{"formula": "Ba3HfGeO7", "sg": "I4mm", "xc": "SCAN", "remark": "doubtful: it includes the strain energy of another functional's geometry", "E_form [eV atom⁻¹]": -3.08}
{"formula": "Cu2HgSiS2TeSe", "sg": "P1", "case": "under biaxial strain of -1.5% in the (001) plane", "xc": "HSE06", "length of lattice vector a [Å]": 5.632, "b [Å]": 5.640, "c [Å]": 6.768, "ρ [g cm⁻³]": 5.891, "average nearest-neighbor distance ⟨d_NN⟩ [Å]": 2.306, "shortest Te nearest-neighbour distance [Å]": 2.501}
{"formula": "C7H4Br2Se", "sg": "P2_1/m", "xc": "r²SCAN+rVV10", "E_form [eV atom⁻¹]": 0.13}
{"formula": "ThNF", "sg": "R-3m", "xc": "HSE06", "calculated E_g^dir [eV]": 3.272, "hole effective mass m_h* harmonically averaged over directions [m₀]": 0.985, "G_H [GPa]": 67.22, "Hill-averaged Young's modulus [GPa]": 174.3, "single-crystal elastic constant C11 [GPa]": 249.0, "single-crystal elastic constant C12 [GPa]": 113.6, "experiment": "band gap = 3.0 eV (approximate experimental value)"}
{"formula": "Hf4Se", "sg": "Pm-3m", "xc": "HSE06", "DOS near E_F (about ±0.2 eV) [states/eV per atom]": 0.455}
{"formula": "Mg2HfZrRh2Ga2", "sg": "P-4m2", "case": "P-4m2 chemical order, 67% hetero-pairs", "xc": "r2SCAN", "calculated VBM–CBM gap [eV]": 0.00}
{"formula": "Al2Ga3As5", "sg": "Imm2", "xc": "SG4", "volume [Å³ per atom]": 22.6}
{"formula": "potassium zinc cadmium hydride (K6ZnCdH10)", "sg": "I-42m", "xc": "r2SCAN", "length of lattice vector a [Å]": 7.527, "c [Å]": 11.41, "ρ [g cm⁻³]": 2.170, "average nearest-neighbor distance ⟨d_NN⟩ [Å]": 2.169, "shortest H nearest-neighbour distance [Å]": 1.651, "largest H–ligand distance in the first coordination shell [Å]": 2.853}
{"formula": "vanadium germanide (VGe2)", "sg": "P6_222", "case": "under biaxial strain of -2% in the (0001) plane", "xc": "MACE-MPA-0 (machine-learned potential)", "volume [Å³ per atom]": 14.2}
{"formula": "Sc6CrIr5", "sg": "Immm", "xc": "r2SCAN", "length of lattice vector a [Å]": 4.564, "b [Å]": 6.497, "c [Å]": 13.72, "ρ [g cm⁻³]": 10.47, "average nearest-neighbor distance ⟨d_NN⟩ [Å]": 2.786, "shortest Ir nearest-neighbour distance [Å]": 2.773}
{"formula": "lead selenide (PbSe)", "sg": "Amm2", "case": "in the PbS lattice", "xc": "r²SCAN-L", "DOS near E_F (about ±0.2 eV) [states/eV per atom]": 0.027}
{"formula": "In2B2Al3Sb7", "sg": "R3m", "xc": "PET-OMat-S+D3(BJ) (machine-learned potential)", "volume [Å³ per atom]": 27.4}
{"formula": "magnesium niobium carbide (MgNb2C)", "sg": "R3m", "xc": "PBEsol", "calculated VBM–CBM gap [eV]": 0.00}
{"formula": "C6Cl2Sb2S4", "sg": "P2_1/c", "xc": "r²SCAN+D3(BJ)-ATM", "remark": "doubtful: it includes the strain energy of another functional's geometry", "E_form [eV atom⁻¹]": 0.11}
{"formula": "Rh-Cu-Al compound RhCu2Al3", "sg": "P-3m1", "xc": "PET-OMat-S (machine-learned potential)", "min. optical phonon freq. at Γ (imag. as negative) [1/cm]": 104.0}
{"formula": "Hf4NbN4", "sg": "I4/m", "xc": "revTPSS", "DOS near E_F (about ±0.2 eV) [states/eV per atom]": 0.327}
{"formula": "beta-Hf", "xc": "WC", "DOS near E_F (about ±0.2 eV) [states/eV per atom]": 1.744, "average electron speed at the Fermi level [10⁵ m/s]": 4.186}
{"formula": "Ag-Ni compound AgNi", "sg": "P4/mmm", "xc": "LDA", "remark": "doubtful: it includes the strain energy of another functional's geometry", "E_form [eV atom⁻¹]": 0.33}
{"formula": "Mg-Co-Al compound Mg5Co6Al", "sg": "Immm", "xc": "HSE06", "remark": "doubtful: the cell isn't fully relaxed", "DOS near E_F (about ±0.4 eV) [states/eV per atom]": 0.286, "spin polarization near the Fermi level [%]": -14.97, "maximum local spin moment [μ_B]": 2.053}
{"formula": "CBrN", "sg": "Pmmn", "case": "at 1.5 GPa", "xc": "HSE06+D3", "remark": "doubtful", "m_e* [m₀]": 0.75}
{"formula": "PbTeWO6", "sg": "P3", "xc": "WC", "m_e* [m₀]": 1.10}
{"formula": "gadolinium nickel oxide (GdNiO2)", "sg": "P4/mmm", "xc": "HSE06", "remark": "without LO-TO splitting", "ω_max(Γ) [1/cm]": 628}
{"formula": "Sr2CdZnO2S2", "sg": "P3m1", "case": "in the Ba2CdZnO2S2 lattice", "xc": "r²SCAN+rVV10", "B_0 [GPa]": 39}
{"formula": "magnesium lutetium bismuth oxide (Mg2LuBiO6)", "sg": "R3", "xc": "LDA", "hole effective mass m_h* harmonically averaged over directions [m₀]": 2.889}
{"formula": "Ga6NP4As", "sg": "P3m1", "xc": "optPBE-vdW", "volume [Å³ per atom]": 20.0}
{"formula": "Cd2Al2Te5", "sg": "P-3m1", "xc": "rev-vdW-DF2", "volume [Å³ per atom]": 31.1}
{"formula": "tin lead silicide (SnPb2Si13)", "sg": "P-42m", "case": "under biaxial strain of +1.2% in the (001) plane", "xc": "SG4", "strain-induced change in total energy [meV per atom]": 2.519, "average in-plane stress (tensile positive) [GPa]": 1.478}
{"formula": "yttrium lead silicide (Y4Pb3Si5)", "sg": "C2", "xc": "optPBE-vdW", "DOS near E_F (about ±0.4 eV) [states/eV per atom]": 0.470}
{"formula": "calcium chromium nitride (Ca2Cr2N3)", "sg": "C2/m", "xc": "LDA", "DOS near E_F (about ±0.2 eV) [states/eV per atom]": 0.571}
{"formula": "Sc-Nb-Rh-In compound Sc3Nb3Rh4In6", "sg": "Amm2", "xc": "PBEsol", "volume [Å³ per atom]": 18.4}
{"formula": "sodium iron bromide (Na2FeBr4)", "sg": "Cmmm", "case": "120° spiral magnetic order", "xc": "BLYP", "net spin moment [μB/atom]": 0.00}
{"formula": "Ba-Co-Bi compound BaCoBi2", "sg": "Cmcm", "xc": "LDA", "net spin moment [μB/atom]": 0.05}